Calculated properties

monoclinic BaPd2Sn (space group C2/m) was studied in GGA-PBEsol, where its V/N equals 25.1 Å^3/atom.
Within r²SCAN, monoclinic BaSrSn2Te4 (space group P2/m) is found to have a cell length a of 8.137 angstrom, a b-axis lattice constant of 4.694 angstrom, a lattice parameter c of 8.195 angstrom, a density ρ of 5.466 g/cm3, an average nearest-neighbor distance of 3.276 angstrom and an angle β between the conventional lattice vectors a and c of 109.3 deg.
triclinic Au2InScSe3S (space group P1) was studied in HSE, where its computed energy gap equals 1.74 eV.
Within GGA-PBEsol, monoclinic Na3Mg2BiO6 (space group C2/m) is found to have a V/N of 11.6 Å^3/atom.
Within GGA-PBEsol, orthorhombic Hf2CoN (space group Cmcm) (uniaxial strain ∥ [010]: -2.4%) is found to have a min. optical phonon freq. at Γ (imag. as negative) of 58.27 cm⁻¹.
Within rVV10, rhombohedral Ba2Cd3Ag (space group R-3m) is found to have a N(E) within ~0.2 eV of EF of 0.892 states/eV per atom.
Within PET-OMat-S (machine-learned potential), alpha-ZnP2 (uniaxial [001] strain of -2.25%, laterally clamped) is found to have an energy difference ΔE with respect to the unstrained lattice of 3.779 meV atom⁻¹ and a stress along the uniaxial loading direction (positive for tension) of -2.697 GPa.
Within GGA-PBEsol, cubic NbIrSi (space group F-43m) is found to have a computed energy gap of 0.43 eV.
tetragonal Be2Zn3S4Se (space group I-4m2) (under +3.6% shear between [100] and [001]) was studied in evGW0@r2SCAN, where its computed min. direct gap equals 4.276 eV.
Within r²SCAN, tetragonal Cd3HgTl4Cl4 (space group I-42m) (under biaxial strain of +1.2% in the (001) plane) (remark: doubtful) is found to have a N(E) within ~0.4 eV of EF of 0.090 states/eV per atom.
Pt5Sn (space group P-1) was studied in PET-OMAD-S (machine-learned potential), where its V/N equals 15.7 Å^3/atom.
orthorhombic BeZn4SeTe4 (space group Imm2) (under biaxial strain of +1.5% in the (001) plane) was studied in r²SCAN, where its static dielectric constant ε0 equals 10.7.
MgCu2GeTe3Se (space group Cm) was studied in r²SCAN, where its harmonic average of the effective mass of holes over crystal directions equals 0.301 mₑ.
Within DD-RSH-CAM, trigonal AlGa3O4F4 (space group P3m1) is found to have a computed min. direct gap of 7.316 eV.
Within HSE06+D3(BJ), triclinic W2Mo2SeS7 (space group P1) is found to have an electron band mass of 0.53 mₑ.
rhombohedral Pt3In2S2 (space group R-3m) (using the Rh3In2S2 cell parameters) was studied in r²SCAN, where its N(E) within ~0.2 eV of EF equals 0.423 states/eV per atom.
chalcopyrite MgSiAs2 (space group I-42d) (+1.6% biaxial strain in the (100) plane) was studied in GGA-PBEsol, where its V/N equals 23.7 Å^3/atom.
scheelite SrWO4 (space group I41/a) (uniaxial strain ∥ [110]: +1.6%) was studied in r2SCAN+D3(BJ) (remark: without LO-TO splitting), where its highest phonon wavenumber at q = 0 (without LO–TO splitting) equals 934 cm⁻¹. Experimentally, unstrained SrWO4 (I41/a) has a highest zone-centre phonon of 921 cm⁻¹ (room-temperature Raman scattering).
orthorhombic ordered Mo0.25W0.75 (space group Immm) (using the TaW3 cell parameters) was studied in HSE, where its computed energy gap equals 0.00 eV.
Within HSE, InN (space group F-43m) is found to have a computed energy gap of 0.54 eV. As measured, it has a band gap of 0.61 eV (zincblende, direct).
MgCd4O5 (space group I-4) was studied in PET-OMAD-S+D3(BJ) (machine-learned potential), where its V/N equals 14.9 Å^3/atom.
cubic V3Co (space group Pm-3n) was studied in HSE, where its computed energy gap equals 0.00 eV.
Within GGA-PBEsol, InAgAs2 (space group P2/m) is found to have a min. optical phonon freq. at Γ (imag. as negative) of 56.93 cm⁻¹.
Within r2SCAN+D3(BJ)-ATM, rhombohedral NaBi2TaO6 (space group R3) (under biaxial strain of -1.5% in the (10-10) plane) is found to have a relative permittivity εr (electronic contribution, averaged over directions) of 5.114 and a long-wavelength refractive index n∞ averaged over polarisation directions of 2.261.